{"formula": "AlInO3", "sg": "C2/m", "xc": "a hybrid's calculation of manganese's light (HSE06 ΔSCF on r2SCAN+U's structure, scaled to measurement)", "photon energy of the ²E_g → ⁴A_2g line of tetravalent manganese [eV]": 1.89}